DFT results

Calculations on LaAs2 (Cmce) with PBE+D3(BJ) yield a volume per atom of 24.5 Å^3/atom. Experimentally, LaAs2 (Cc) has a volume of 24.90 Å³/atom (295 K, diffraction).

With GGA-PBE, we obtain for hexagonal Ti3Pd3GeSi2 (P-62m, hexagonal) a volume per atom of 15.3 Å^3/atom.

Calculations on zinc-blende aluminum antimonide with PET-MAD-S 1.6+D3(BJ) (machine-learned potential) yield a volume per atom of 29.1 Å^3/atom. In the lab, it shows a volume of 28.86 Å³/atom (diffraction).

With r2SCAN+D3(BJ), we obtain for hexagonal Al2TeSe (P-6m2, hexagonal) a volume per atom of 28.0 Å^3/atom.

With MACE-MPA-0 (machine-learned potential), we obtain for monoclinic PtNi3Si4 (P21, monoclinic) (uniaxially strained by +1.5% along [001]) a volume per atom of 13.0 Å^3/atom.

Calculations on rock-salt hafnium monocarbide ((110) biaxial strain, ε = -3%) with r²SCAN yield a volume per atom of 11.9 Å^3/atom.

Calculations on HfPtS4 (P2/m) with rev-vdW-DF2 yield a volume per atom of 20.3 Å^3/atom.

Calculations on Ta3AlC2 MAX phase with PET-OMat-S (machine-learned potential) yield a volume per atom of 13.4 Å^3/atom. As measured, it has a volume of 13.18 Å³/atom (293 K, diffraction).